Calculated properties

Task: estimate the r²SCAN+D4 result for SrBaB₂O₅ (space group P1).
Answer: direction-averaged optical dielectric constant 2.801 and directionally averaged long-wavelength refractive index 1.674

Task: estimate the optPBE-vdW result for Sn₃TiS₃Se₅ (space group P3m1) (uniaxially strained by -0.8% along [1-100]).
Answer: cell volume per atom 25.4 A^3/atom

Task: estimate the DFT-HSE06 result for Sc₃AsS₂ (space group Immm).
Answer: elastic Debye temperature θ_D 498.2 K

Q: What does DFT-r2SCAN give for V2MoCu (space group P4/nmm)?
A: The ab-plane electron-phonon resistivity at 300 K is 20.50 μΩ·cm, the phonon-limited resistivity along the c axis at 300 K is 34.69 μΩ·cm, the dimensionless electron–phonon coupling λ_el-ph is 0.353 and the 300 K electron mean free path is 7.341 nm.

Q: What does DFT (LDA) give for lanthanum silver oxysulfide (LaAgOS) (space group P4/nmm)?
A: The cell volume per atom is 17.4 A^3/atom.
In the lab, LaAgOS (P4/nmm) shows a volume of 18.53 Å³/atom (diffraction).

Task: estimate the DFT (LDA) result for Ni2Au (space group I4/mmm).
Answer: net spin moment 0.32 μB per atom

Q: What does DFT-HSE06 give for intermetallic MoIr (space group P-6m2) (remark: without LO-TO splitting)?
A: The top zone-centre optical mode is 187 cm^-1.

Task: estimate the DFT (LDA) result for Ga2AlBP4 (space group P-42m).
Answer: lowest Γ-point phonon frequency excluding acoustic modes (imaginary reported as negative) 108.5 cm^-1

Task: estimate the r²SCANh result for BiCdMgLi₂Sb (space group Pmm2).
Answer: computed E_gap 1.23 eV

Task: estimate the HSE12+SOC result for Al₂ZrSr₂BaO₉ (space group P-3m1) ((0001) biaxial strain, ε_∥ = +1%, ε_⊥ = 0).
Answer: electronic density of states near the Fermi level (within about 0.4 eV) 0.350 states/eV per atom, strain-induced change in total energy 2.780 meV atom⁻¹ and avg. in-plane stress (+ = tension) 3.667 GPa

Task: estimate the PET-OMat-S (machine-learned potential) result for ordered MgS₀.₅Te₀.₅ (space group P3m1) (uniaxially strained by -1% along [0001]).
Answer: strain-induced change in total energy 0.427 meV atom⁻¹ and longitudinal stress in uniaxial tension (+) or compression (−) -0.489 GPa

Q: What does DFT (LDA) give for SnPt₂Se₆ (tin platinum selenide) (space group P-3m1)?
A: The electronic density of states near the Fermi level (within about 0.2 eV) is 0.134 states/eV per atom.

Task: estimate the GW (G0W0@r²SCAN) result for H2InBr5 (space group P1).
Answer: computed E_gap 5.38 eV

Task: estimate the DFT-PBEsol result for intermetallic MgZr₃ (space group P-6m2).
Answer: elastic Debye temperature θ_D 248.6 K

Task: estimate the r²SCAN+rVV10 result for intermetallic Ta₄CuPtAl₄ (space group Amm2).
Answer: computed E_gap 0.00 eV

Task: estimate the DFT-r2SCAN result for CoMoN2 (space group P63mc) (remark: doubtful).
Answer: formation energy per atom -0.27 eV atom⁻¹

Task: estimate the DFT-PBEsol result for intermetallic TiRh₇ (space group Fm-3m).
Answer: lowest Γ-point phonon frequency excluding acoustic modes (imaginary reported as negative) 123.0 cm^-1, dimensionless electron–phonon coupling λ_el-ph 0.342 and 300 K electron mean free path 7.897 nm

Q: What does DFT-PBEsol give for intermetallic YScCdAg (space group P4mm)?
A: The in-plane ρ_0 × λ (⊥ c) is 11.83 10⁻¹⁶ Ω m² and the ρ × λ parallel to the c axis is 19.26 10⁻¹⁶ Ω m².

Task: estimate the DFT-HSE06 result for intermetallic TiTa₄ (space group R-3m).
Answer: formation energy per atom 0.05 eV atom⁻¹

Q: What does DFT-r2SCAN give for zinc(II) oxide (ZnO) (space group P3m1)?
A: The lowest Γ-point phonon frequency excluding acoustic modes (imaginary reported as negative) is 56.54 cm^-1.

Task: estimate the DFT-r2SCAN result for AlGa₂BN₄ (space group P-42m) (shear strain of +1.5% between the [100] and [001] directions).
Answer: mean nearest-neighbour distance 1.744 Å, minimum distance from B to its nearest neighbors 1.638 Å and maximum distance from B to its first-shell neighbors 1.654 Å

Q: What does PET-OMat-S (machine-learned potential) give for intermetallic NbTiMn₄ (space group F-43m) (in the unit cell of HfTiMn₄)?
A: The lowest Γ-point phonon frequency excluding acoustic modes (imaginary reported as negative) is 131.9 cm^-1.

Task: estimate the DFT-r2SCAN result for ScInAl₂N₄ (scandium indium aluminum nitride) (space group R-3m) (P = 2.5 GPa).
Answer: lattice constant a 3.047 Å, unit cell dimension c 29.97 Å, ρ_calc 5.578 g/cm^3, mean nearest-neighbour distance 2.119 Å, minimum distance from Al to its nearest neighbors 2.076 Å and maximum distance from Al to its first-shell neighbors 2.085 Å

Task: estimate the PET-OMat-S (machine-learned potential) result for intermetallic CoNi₈ (space group I4/mmm).
Answer: VRH shear modulus G 97.93 GPa, Hill Young's modulus E_H 252.8 GPa, elastic modulus C11 358.2 GPa, elastic modulus C12 86.07 GPa, elastic modulus C13 159.9 GPa and elastic modulus C33 281.1 GPa

Q: What does DFT-PBEsol give for Re₄S₄Te₃Se (space group R3m) (ε_biax = -0.5% in the (0001) plane) (remark: without LO-TO splitting)?
A: The top zone-centre optical mode is 455 cm^-1.

Q: What does DFT-r2SCAN give for scandium orthoniobate (ScNbO₄) (space group C2/m)?
A: The conduction-band effective mass is 1.03 mₑ.

Q: What does DD-RSH-CAM give for AlIn₂P₂As (space group I-4m2) (P = 1 GPa)?
A: The computed minimum direct energy gap is 1.688 eV.

Task: estimate the DD-RSH-CAM result for Cu2ZnI4 (space group I-42m) (+2% uniaxial strain along [100], other dimensions held).
Answer: computed minimum direct energy gap 4.168 eV
When Cu2ZnI4 (I-42m) is measured, the band gap is 3.1 eV (film, optical absorption).

Q: What does DFT-r2SCAN give for SnGe₂SiO₈ (space group C2/m)?
A: The hole effective mass m_h* harmonically averaged over directions is 1.386 mₑ, the VRH shear modulus G is 146.4 GPa, the Hill Young's modulus E_H is 367.5 GPa, the ν (Hill average) is 0.255 and the longitudinal wave velocity of the polycrystalline aggregate is 8.559 km s⁻¹.

Q: What does PBEsol+D3(BJ) give for tellurium (Te) (space group P3₁21) ([0001] axis strained by +1%, remaining dimensions unchanged) (remark: doubtful: it relaxed to a cell whose proportions differ from the given one's by over 8%)?
A: The lowest Γ-point phonon frequency excluding acoustic modes (imaginary reported as negative) is 77.72 cm^-1.

Task: estimate the DFT-r2SCAN result for tin monocarbide (SnC) (space group P4₂/mnm).
Answer: ρ_calc 6.431 g/cm^3, mean nearest-neighbour distance 2.158 Å, lattice constant a 6.152 Å, unit cell dimension c 3.567 Å and mean bond length between the Sn site and its 4 nearest neighbours 2.188 Å

Task: estimate the DFT-HSE06 result for AlCuN (aluminum copper nitride) (space group P4/nmm) (P = 12 GPa).
Answer: computed E_gap 0.00 eV